{"formula": "MgSiAs2", "sg": "Pna21", "xc": "PET-MAD-S 1.6 (machine-learned potential)", "remark": "without LO-TO splitting", "highest zone-center phonon [cm-1]": 400}
{"formula": "Cu2SeCl2", "sg": "Pmmm", "xc": "DFT (LDA)", "remark": "without LO-TO splitting", "highest zone-center phonon [cm-1]": 324}
{"formula": "rock-salt HgTe", "sg": "Fm-3m", "xc": "PW91", "remark": "without LO-TO splitting", "highest zone-center phonon [cm-1]": 78, "measured": "HgTe (zinc blende, F-43m): highest zone-centre phonon 116 cm⁻¹ (film, 1.5 K, resonant Raman scattering)"}
{"formula": "ordered W0.5Mo0.5N", "sg": "Pmm2", "xc": "DFT (PBE)", "remark": "without LO-TO splitting", "highest zone-center phonon [cm-1]": 566}
{"formula": "SnSi2Ge3", "sg": "I-4m2", "case": "(001) plane strained biaxially by +1.5%, remaining dimensions unchanged", "xc": "PET-OMat-S (machine-learned potential)", "remark": "without LO-TO splitting", "highest zone-center phonon [cm-1]": 358}
{"formula": "LiH", "sg": "Fm-3m", "case": "+3% [110] uniaxial strain", "xc": "MACE-MPA-0 (machine-learned potential)", "remark": "without LO-TO splitting", "highest zone-center phonon [cm-1]": 707, "measured": "unstrained LiH (Fm-3m): highest zone-centre phonon 592.4 cm⁻¹"}
{"formula": "L12 Co3Pt", "xc": "DFT (PBEsol)", "remark": "without LO-TO splitting", "highest zone-center phonon [cm-1]": 222}
{"formula": "PbSnSe2", "sg": "R-3m", "xc": "DFT (PBE)", "remark": "without LO-TO splitting", "highest zone-center phonon [cm-1]": 136}
{"formula": "ordered In0.25Ga0.5Al0.25As", "sg": "P-4m2", "case": "-1.2% [100] uniaxial strain", "xc": "DFT (PBEsol)", "remark": "without LO-TO splitting", "highest zone-center phonon [cm-1]": 368}
{"formula": "LiLaSn2O6", "sg": "Fm-3m", "xc": "DFT (PBE)", "remark": "without LO-TO splitting", "highest zone-center phonon [cm-1]": 824}
{"formula": "CuAgNiGa", "sg": "F-43m", "xc": "SevenNet-l3i5 (machine-learned potential)", "remark": "without LO-TO splitting", "highest zone-center phonon [cm-1]": 181}
{"formula": "TlI", "sg": "F-43m", "xc": "DFT (PBE)", "remark": "without LO-TO splitting", "highest zone-center phonon [cm-1]": 60, "measured": "TlI (CsCl type, Pm-3m): zone-centre TO phonon 52 cm⁻¹"}
{"formula": "L12 AuCu3", "xc": "AM05", "remark": "without LO-TO splitting", "highest zone-center phonon [cm-1]": 258}
{"formula": "Zr2V3W4Mo", "sg": "Cmm2", "xc": "MACE-MPA-0 (machine-learned potential)", "remark": "without LO-TO splitting", "highest zone-center phonon [cm-1]": 245}
{"formula": "GaIn3Sb4", "sg": "Amm2", "xc": "rev-vdW-DF2", "remark": "without LO-TO splitting", "highest zone-center phonon [cm-1]": 248}
{"formula": "chalcopyrite AgAlTe2", "case": "biaxial ε∥ = +0.75%, (001) plane", "xc": "DFT (PBE)", "remark": "without LO-TO splitting", "highest zone-center phonon [cm-1]": 299}